DFT results

Crystal  Space group  Case  Method  Remark  Theoretical VBM–CBM gap [eV]  expt.
RuIr3  #221  cell parameters taken from FeIr3  GGA-PBEsol  -  0.00  -
Cu6PbWS8  F-43m  on the lattice of Cu6PbWSe8  r²SCAN  -  0.00  -
GaAl4As5  #119  -  DSH  -  2.27  -
CuAu-type copper indium sulfide  -  uniaxial strain ∥ [110]: -0.5%  MS2  -  0.16  unstrained CuInS2 (tetragonal, I-42d): band gap = 1.5 eV (direct)
Pt4Au2Se3S3  #156  -  HSE  -  0.00  -
strontium aluminate  #4  ε_biax = -1.5% in the (010) plane  revM11  -  11.54  unstrained SrAl2O4 (P21): optical gap = 6.5 eV (onset of fundamental absorption in VUV spectra)
MnAl2TiO6  R3  +0.5% biaxial strain in the (0001) plane  HSE  not the ground state  3.38  -
Mg2YPO6  #146  -  GGA-PBEsol  -  4.75  -
Ti2PtNiSi2  #160  uniaxial strain ∥ [11-20]: -1.2%  HSE  -  1.26  -
Ge2Bi2Se5  -  two-dimensional (2D) nanosheet, -0.5% equibiaxial in-plane strain  GW (G0W0 from PBEsol)  -  0.95  -
CsAgPtF6  #149  cell parameters taken from RbAgPtF6  HSE  -  4.06  -
Cs2PdHgBr6  #139  uniaxial strain ∥ [100]: -2%  HSE  -  2.51  -
Pt12Ag3Sn  P4/mmm  -  TM  -  0.00  -
Pb4Sn2S3Se3  Cm  -1.5% biaxial strain in the (100) plane, other dimensions held  HSE  -  0.41  -
InSnP  I4mm  -  HSE  -  0.00  -
C7H5NO5  #2  ε_biax = +0.8% in the (100) plane  HSE06+D3  -  3.62  -
MnPd8  #139  -  r²SCAN  -  0.00  -
Ba2GeSe2S2  #11  -  GW (G0W0 from HSE06)  -  3.52  -
tetrafluorosilane  #43  -  vdW-DF2  -  7.29  -
TiNbW2Al12  Pmmm  +0.5% uniaxial strain along [100]  GGA-PBEsol  -  0.00  -
TaMo3Te8  Imm2  -  vdW-DF2  -  0.00  -
InAl4PAs4  R3m  -  DD-RSH-CAM  -  1.65  -
WSTe  #10  -  HSE  -  0.00  -
CoAu2CuGe2  #12  cell parameters taken from CoAu2CuSn2  GGA-PBEsol  -  0.00  -
Ca2Rh  #62  -  HSE  -  0.00  -
Pt3AuPd2Cu6  #107  -  GGA-PBEsol  -  0.00  -
Fe2PtPd3Ir2  #47  -  GGA-PBEsol  -  0.00  -
OsCl4  Cmmm  -1% biaxial strain in the (001) plane  GW (G0W0 from r2SCAN)  -  2.26  -
Pt7Cu  #225  uniaxial strain ∥ [111]: -2%  HSE  -  0.00  -
Hf2TiW3C2  #156  ε_biax = +1.5% in the (0001) plane  SCAN+rVV10  -  0.00  -
NaZn4As3  #166  uniaxial strain ∥ [11-20]: -0.8%  r²SCAN  -  0.32  -
Rh3IrAl4  P4/mmm  -  vdW-DF-cx  -  0.00  -